DFT results

crystal  space group  case  functional  remark  result  measured
LiInTe2  R3m  -  PET-OMat-S (machine-learned potential)  -  G_VRH 3.38 GPa; Hill-averaged Young's modulus 9.61 GPa; elastic constant C11 38.34 GPa; elastic constant C12 25.23 GPa; elastic constant C13 10.79 GPa; elastic constant C33 24.66 GPa  -
RbMnSb  P4/nmm  -  HSE06 hybrid DFT  -  net magnetic moment μ 0.00 μB per atom  -
BaPb3  Pm-3m  -  AM05  doubtful  density of states within about 0.2 eV of the Fermi energy 0.354 states/eV per atom; average band velocity magnitude at EF 4.549 10⁵ m/s  -
Sn2BiNbO6  Pmm2  -  revTPSS  -  theoretical lowest direct bandgap 1.797 eV  -
PdAuBi8  C222  -1% (100) biaxial strain  r2SCAN meta-GGA  -  longest Au–X distance (X = first-shell neighbor) 3.106 angstrom; strain perpendicular to the (100) plane 1.058 %  -
Au3In2Bi  C2/m  -  DFT (PBEsol)  -  crystallographic density Dx 13.12 g/cm³; mean distance to the closest neighbouring atom 2.896 angstrom; a 8.726 angstrom; lattice parameter b 5.284 angstrom; c-axis length 5.869 angstrom; angle between the a and c axes of the conventional cell 105.6 degrees  -
Hf2ZrNbO8  Pmm2  -1% uniaxial strain along [100]  r2SCAN meta-GGA  -  theoretical band gap 0.00 eV  -
FeCu2  Fm-3m  -  DFT (PBEsol)  -  average volume per atom 13.7 Å3/atom  -
CuAl2O4  Fd-3m  -  DFT (PBE)  not the ground state; doubtful: it includes the strain energy of another functional's geometry  formation energy per atom -2.25 eV atom⁻¹  formation enthalpy = -1824 kJ/mol (powder, DSC of the reaction with CO)
SrMg2Co9  P63/mmc  -  DFT (PBE)  -  max. atomic spin moment ms 1.710 μ_B  -
InSb  F-43m  constrained to the GaSb lattice  PBEsol+D3(BJ)  without LO-TO splitting  highest Γ-point phonon frequency 232 cm-1  unstrained InSb (zinc blende, F-43m): highest zone-centre phonon = 180 cm⁻¹ (Raman spectroscopy)
Sc3CoBC3  Cm  +0.75% strain applied along the [100] axis  DFT (PBE)  -  average volume per atom 11.6 Å3/atom  -
HfTi3V2N6  Pmm2  -  DFT (PBE)  -  theoretical band gap 0.00 eV  -
Ge2SiC  Cm  -  DFT (PBEsol)  -  average volume per atom 15.9 Å3/atom  -
La2Fe2AlSn  Pnma  -  DFT (PBE)  -  formation energy per atom -0.21 eV atom⁻¹  -
PbSb2Te4  -  free-standing 2D crystal  r2SCAN meta-GGA  -  electron affinity χ 4.17 eV  -